DFT results

Crystal  Space group  Case  Theory  Remark  Result  observed
alpha-LaC₂  -  S_{C}, 1/16 substitution  rVV10  doubtful: it includes the strain energy of another functional's geometry  substitution energy -0.66 eV  -
Li₃PSe₃S  Cm  -  DFT (PBE)  -  cell volume per atom 22.6 A^3/atom  -
In₃AlGa₂S₃Se₃  -  Bi_{Se} in a sheet, 1/9 substitution  DFT (PBEsol)  -  cell parameter a 6.510 Å; vertical height h between the lowest and highest atoms 5.687 Å; average of the 3 shortest interatomic distances from the doping site 2.882 Å; per-atom area change ΔA/A0 -0.610 %  -
ZnSnAsP  Cc  (010) surface, 8.1 Å film  r²SCAN+rVV10  -  CBM depth below vacuum 4.46 eV  -
AgGaTe₂  I4̄2d  Pb_{Ag}, 1/8 substitution  DFT (PBE)  doubtful: it includes the strain energy of another functional's geometry  substitution energy 0.99 eV  -
Mo4Se5S3  P1  neutral Se-on-S antisite (site 1 of 3), 24-atom cell  r²SCAN+D3(BJ)  -  computed widest DOS gap near the Fermi level EF 0.936 eV; computed ε(lowest unoccupied) − ε(highest occupied) 0.936 eV  -
HfSnSe4  -  sheet  rSCAN  -  work function 6.10 eV  -
AgCrSe₂  R3m  (112̄0) facet, t_film = 7.5 Å  DFT (PBE)  -  surface energy per unit area 0.45 J m⁻²  -
wurtzite GaSb  P6₃mc  (101̄0) facet, t_film = 11.2 Å  PBE+D3(BJ)  doubtful: it includes the strain energy of another functional's geometry  surface energy per unit area 0.59 J m⁻²  -
BaSb₂O₆  P3̄1m  -  DFT (PBE)  -  cell parameter a 5.390 Å; length of lattice vector c 5.842 Å  a = 5.304, c = 5.76 Å (294 K, diffraction)
Ge₂SbAuTe₅  P3m1  (112̄0) facet, t_film = 8.5 Å  DFT (PBE)  -  average nearest-neighbor distance 2.757 Å; film thickness (nucleus to nucleus) 6.745 Å; shortest interatomic distance 2.602 Å  -
Mg₂SnGeO₆  R3  In_{Mg} (site 2 of 2), 1/8 substitution  DFT (PBEsol)  -  computed widest DOS gap near the Fermi level EF 2.648 eV; computed ε(lowest unoccupied) − ε(highest occupied) 0.000 eV  -